Computed values

Q: What does r2SCAN give for CuHf<sub>4</sub>Si<sub>4</sub> [C2/m, no. 12]?
A: The formation energy is -0.78 eV/atom.

Task: estimate the r2SCAN result for Ga<sub>2</sub>Mg<sub>2</sub>SrN<sub>4</sub> [P4/m, no. 83].
Answer: formation energy -0.83 eV/atom

Q: What does HSE06 give for MgLu<sub>2</sub>S<sub>4</sub> [Fd-3m, no. 227]?
A: The formation energy is -2.08 eV/atom.

Task: estimate the r2SCAN+rVV10 result for HgTeSe2 [P42/ncm].
Answer: formation energy -0.03 eV/atom

Task: estimate the r2SCAN result for SrBa<sub>2</sub>TeO<sub>6</sub> [C2/m, no. 12].
Answer: formation energy -2.56 eV/atom

Q: What does r2SCAN+U give for Fe3CrV4O16 [P2/m]?
A: The formation energy is -2.14 eV/atom.

Q: What does r2SCAN give for PbHg2O4 [Pbam]?
A: The formation energy is -0.59 eV/atom.

Q: What does HSE06 give for LiNbO3-type ZnSnO3 [R3c]?
A: The formation energy is -1.59 eV/atom.

Task: estimate the HSE06 result for monoclinic Cu<sub>2</sub>GeS<sub>3</sub>.
Answer: formation energy -0.43 eV/atom
Experiment gives it a formation enthalpy of -213.7 kJ/mol (298 K, EMF with Cu4RbCl3I2 solid electrolyte).

Task: estimate the r2SCANh result for Al4SiC4 [P63mc].
Answer: formation energy -0.20 eV/atom

Task: estimate the r2SCAN result for VSCl [I-4m2, no. 119].
Answer: formation energy -1.40 eV/atom

Q: What does r2SCAN give for pyrite-type SiP<sub>2</sub> [Pa-3, no. 205]?
A: The formation energy is -0.14 eV/atom.

Task: estimate the r2SCAN result for TaAs [I41md].
Answer: formation energy -0.64 eV/atom

Q: What does HSE06 give for beta-VAgO<sub>3</sub> [Cm, no. 8]?
A: The formation energy is -1.72 eV/atom.

Q: What does r2SCAN give for InGeSe [R-3m, no. 166]?
A: The formation energy is -0.45 eV/atom.

Task: estimate the r2SCAN+U result for FeCuO<sub>3</sub> [R-3, no. 148].
Answer: formation energy -1.17 eV/atom

Task: estimate the HSE06 result for Mg2ZnN2 [I4/mmm].
Answer: formation energy -0.46 eV/atom

Q: What does r2SCAN+rVV10 give for NbTiKO<sub>5</sub> [Pnma, no. 62]?
A: The formation energy is -3.02 eV/atom.

Task: estimate the r2SCAN result for Co<sub>8</sub>Si [I4/mmm, no. 139].
Answer: formation energy -0.05 eV/atom

Q: What does r2SCAN give for Sc2Si3 [Fdd2]?
A: The formation energy is -0.61 eV/atom.

Q: What does r2SCAN give for Ti3B4 [Immm]?
A: The formation energy is -0.99 eV/atom.

Task: estimate the r2SCAN+U result for TlCrP2O7 [P21/c].
Answer: formation energy -2.35 eV/atom

Q: What does HSE06 give for argutite (GeO<sub>2</sub>)?
A: The formation energy is -1.70 eV/atom.
Experiment gives it a formation enthalpy of -580.1 kJ/mol (298.15 K).

Q: What does PBEsol give for Sc<sub>4</sub>SbTe<sub>3</sub> [Cmmm, no. 65]?
A: The formation energy is -1.14 eV/atom.